GaAl4P5 [I-4] / PET-OMAD-S+D3(BJ) (machine-learned potential) / average volume per atom 19.9 Å³/atom
AlB3N4 [C2/m], at 4 GPa / PBE+D3(BJ) / average volume per atom 8.9 Å³/atom
cubic Y2Mn2S7 [Fd-3m], ferromagnetic order / PBE+U / average volume per atom 21.2 Å³/atom
double perovskite Ba2ZnMoO6 / PBE / average volume per atom 13.7 Å³/atom
orthorhombic MgCd2ZnO4 [Pmmm], under 3 GPa pressure / r2SCAN / average volume per atom 11.4 Å³/atom
monoclinic Mg3CdO4 [Cm], under 6 GPa pressure / PBEsol / average volume per atom 11.7 Å³/atom
hexagonal InAlO3 [P6_3/mmc] / RPBE / average volume per atom 11.5 Å³/atom
trigonal Hg2SSe [P3m1] / PET-MAD-S 1.6 (machine-learned potential) / average volume per atom 27.9 Å³/atom
tetragonal Ti2HgN2 [P4mm], under 10 GPa pressure / PBEsol / average volume per atom 14.6 Å³/atom
In2TeP [Imma], at 6 GPa / PBE+D3(BJ) / average volume per atom 22.9 Å³/atom
orthorhombic Ag2Ga2SeTe3 [Pmm2], under 4.5 GPa pressure / PBEsol / average volume per atom 21.6 Å³/atom
orthorhombic MnFe2Pt4Ni5 [Pmmm], +1% uniaxial strain parallel to [100] / PBEsol / average volume per atom 12.5 Å³/atom
BVO4 [I-4], +1.6% uniaxial strain along [110] / PBEsol / average volume per atom 15.4 Å³/atom
monoclinic FeNi3B3 [Cc], +0.8% (001) biaxial strain / SevenNet-l3i5 (machine-learned potential) / average volume per atom 8.7 Å³/atom
cubic Nb3Si [Pm-3m] / PET-OMat-S (machine-learned potential) / average volume per atom 17.1 Å³/atom [experiment: volume = 18.79 Å³/atom (diffraction)]
monoclinic W2Mo2SSe7 [Pm] / PBE+D3(BJ) / average volume per atom 19.4 Å³/atom
monoclinic MgSn5O6 [Cm], under 5 GPa pressure / PBE+D3(BJ) / average volume per atom 15.5 Å³/atom
Ag5CuIn2 [Pmm2] / SevenNet-0 (machine-learned potential) / average volume per atom 18.2 Å³/atom
rhombohedral Al4HfZrC5 [R3m], -1% (0001) biaxial strain / PET-MAD-S 1.6 (machine-learned potential) / average volume per atom 11.7 Å³/atom
tetragonal TiGeO4 [P-42_1m] / r2SCAN / average volume per atom 9.9 Å³/atom
tetragonal BaCaW2O8 [I-4], -0.5% (001) biaxial strain / LDA / average volume per atom 14.1 Å³/atom
tetragonal CaSn2ZnSe4 [P4mm], under 2 GPa pressure / r2SCAN+rVV10 / average volume per atom 24.6 Å³/atom
rhombohedral NbW [R-3m] / SevenNet-l3i5 (machine-learned potential) / average volume per atom 17.4 Å³/atom
orthorhombic TaNbO4 [Pmmm], +1% uniaxial strain parallel to [010] / PET-OMat-S (machine-learned potential) / average volume per atom 12.2 Å³/atom
tetragonal Ba2WTeO8 [I-4] / PBEsol / average volume per atom 16.6 Å³/atom
hexagonal B2NP [P-6m2] / r2SCAN+rVV10 / average volume per atom 13.2 Å³/atom
CsCl-type ZnTi / PBEsol / average volume per atom 14.9 Å³/atom
cubic Ba2ZrRuO6 [Fm-3m], -3% (001) biaxial strain / PBE / average volume per atom 13.5 Å³/atom
monoclinic Cu2InAlO4 [P2/m], -0.8% (001) biaxial strain / PBE / average volume per atom 12.0 Å³/atom
cubic indium(II) selenide [F-43m] / vdW-DF-cx / average volume per atom 35.2 Å³/atom
tetragonal Zr4CBi4 [I4/mmm] / PET-OMAD-S (machine-learned potential) / average volume per atom 31.5 Å³/atom
hexagonal cupric selenide / MACE-MPA-0 (machine-learned potential) / average volume per atom 20.6 Å³/atom [experiment: volume = 19.31 Å³/atom (diffraction)]